Simulation summary

Task: estimate the MACE-MPA-0 (machine-learned potential) result for the (100) surface of MnP-type NiSi (space group Pnma) (7.7 Å film).
Answer: surface formation energy 2.03 J/m²

Q: What does GFN1-xTB (tight binding) give for ordered In0.125Ga0.625Al0.25P0.75Sb0.25 (space group Fmm2, #42)?
A: The shear modulus (VRH average) is 31.48 GPa, the isotropic Young's modulus in the Voigt–Reuss–Hill (VRH) scheme is 81.77 GPa, the largest normal-mode wavenumber at the simulation cell's Brillouin-zone center is 371.0 1/cm, the formation energy referenced to the Pmm2 phases of Ga3AlP3Sb and In3AlP3Sb is -72.04 meV per atom, the Hill-averaged Poisson ratio is 0.299 and the Vickers hardness (empirical model) is 4.753 GPa.

Task: estimate the PBE+D3(BJ) result for a freestanding sheet of ordered Zr0.5Ti0.5Se2 (space group P2/m, #10) (3-layer).
Answer: avg. NN distance rNN 2.586 Å, out-of-plane distance between the outermost atoms 15.17 Å and average layer spacing d_avg 5.975 Å

Q: What does PBE give for L12 AlFe3 (remark: doubtful: it includes the strain energy of another functional's geometry)?
A: The E_form is -0.19 eV per atom.
In experiments on AlFe3 (Fm-3m), the formation enthalpy is -78 kJ/mol (assessed experimental data).

Q: What does PET-OMat-S (machine-learned potential) give for the (111) surface of Mo (space group Im-3m) (6.3 Å film)?
A: The surface formation energy is 3.04 J/m².
As measured, Mo (bcc, Im-3m) has a mean surface energy of 2.2 J/m².

Q: What does PBEsol give for ordered Ge0.25Si0.75O2 (space group C2/m, #12)?
A: The calculated largest Eg near the Fermi energy is 3.401 eV and the calculated energy gap between occupied and unoccupied states is 3.401 eV.

Q: What does rVV10 give for MnSb2F12 (space group P-1, #2) (remark: doubtful)?
A: The hole conductivity effective mass (directional harmonic mean) is 4.612 m_0.

Task: estimate the PBE+D3(BJ) result for a freestanding sheet of BiVC2 (space group P63mc, #186) (3-layer).
Answer: energy of cleavage 0.62 J/m²

Task: estimate the optB88-vdW result for the (10-10) surface of L11 NiCu (space group R-3m) (4.3 Å film) (remark: doubtful: it includes the strain energy of another functional's geometry).
Answer: surface formation energy 2.41 J/m²

Q: What does PBE give for the chalcopyrite magnesium silicon nitride (110) surface (d_slab = 4.9 Å)?
A: The ionization energy is 4.99 eV.

Q: What does PBEsol give for a freestanding sheet of ordered Hf0.5Zr0.5NCl?
A: The calculated largest Eg near the Fermi energy is 2.073 eV and the calculated energy gap between occupied and unoccupied states is 2.073 eV.

Task: estimate the PBEsol result for the CsCl-type TiOs (110) surface (d_slab = 10.8 Å).
Answer: density of states within about 0.2 eV of the Fermi energy 0.626 states/eV per atom

Q: What does PBEsol give for the PdSeS (010) surface (space group Pca21, #29) (d_slab = 5.7 Å)?
A: The surface formation energy is 0.39 J/m².

Task: estimate the PBEsol result for the (11-20) surface of HgZnS2 (space group P3m1) (3.9 Å film).
Answer: avg. NN distance rNN 2.297 Å, film thickness (nucleus to nucleus) 2.562 Å and shortest interatomic contact 2.244 Å

Task: estimate the PBEsol result for the TiNbGe2Si2 (100) surface (space group C2, #5) (d_slab = 8.5 Å).
Answer: surface formation energy 1.90 J/m²

Q: What does PBEsol give for a slab model of the (110) surface of Li2AgCd (~9 Å thick, outermost Ag replaced by Hg)?
A: The density of states within about 0.2 eV of the Fermi energy is 0.421 states/eV per atom.

Q: What does PBE give for Fe substituting for Pd in PtPdSi (space group F-43m) (1 in 8)?
A: The density of states within about 0.4 eV of the Fermi energy is 0.337 states/eV per atom.

Task: estimate the PBEsol result for a sheet of InTe.
Answer: ionization energy 5.47 eV

Task: estimate the rVV10 result for Na2Mn2CS (space group P4mm).
Answer: density of states within about 0.4 eV of the Fermi energy 0.658 states/eV per atom, degree of spin polarisation around EF -12.49 % and highest spin moment of any atom 1.078 μB

Q: What does PBEsol give for the w-boron nitride (11-20) surface (space group P63mc, #186) (d_slab = 8.9 Å)?
A: The ionization energy is 6.69 eV.

Task: estimate the r2SCAN result for ordered Na0.75Li0.25H (space group Pm-3m, #221).
Answer: electron band mass 0.62 m_0

Q: What does rev-vdW-DF2 give for a sheet of HfSnS4 (space group P2/m) (1 layer)?
A: The ionization energy is 6.71 eV.

Task: estimate the r2SCAN result for As substituting for S in a sheet of Cu2WS4 (6.25% As) (remark: doubtful).
Answer: electron affinity χ 5.31 eV

Q: What does PBEsol give for the (100) surface of TaNbP2 (space group Imm2) (10.0 Å film) (remark: doubtful: it includes the strain energy of another functional's geometry)?
A: The surface formation energy is 3.00 J/m².

Task: estimate the HSEsol result for Hg_Al in ordered AlSb0.5As0.5 (space group P-4m2, #115) (5% Hg-doped) (remark: doubtful).
Answer: net magnetic moment of the simulation cell (spin only) 1 μB

Q: What does PBE give for Sb_Be in β-quartz-type beryllium difluoride (1-in-9 replacement) (remark: doubtful: it includes the strain energy of another functional's geometry)?
A: The substitution energy E_sub is 5.40 eV.

Q: What does PBEsol give for the Co2ZrSi2 (100) surface (space group I4/mmm, #139) (d_slab = 3.7 Å)?
A: The E_vac − EF is 4.68 eV.

Task: estimate the PBE result for Bi substituting for As in NbSiAs (space group P4/nmm) (1 in 8) (remark: doubtful: it includes the strain energy of another functional's geometry).
Answer: substitution energy E_sub 1.70 eV

Q: What does PBEsol give for the NbVO5 (010) surface (space group Cm, #8) (d_slab = 7.4 Å)?
A: The electron affinity χ is 5.04 eV.

Q: What does PBEsol give for Ge (space group P-3m1)?
A: The a-axis lattice constant is 4.007 Å and the cell parameter along the c axis is 6.605 Å.

Task: estimate the r2SCAN result for ordered Ga0.375Al0.625Sb0.875As0.125 (space group P1, #1).
Answer: density 4.635 g/cm^3, avg. NN distance rNN 2.609 Å, a-axis lattice constant 7.477 Å, cell length b 8.637 Å, cell parameter along the c axis 8.637 Å and average distance d_avg from Sb to the 4 nearest atoms 2.663 Å

Q: What does r2SCAN give for B substituting for Si (site 2 of 2) in SnSiGe2 (space group R3m) (1 in 8)?
A: The density of states within about 0.4 eV of the Fermi energy is 0.086 states/eV per atom.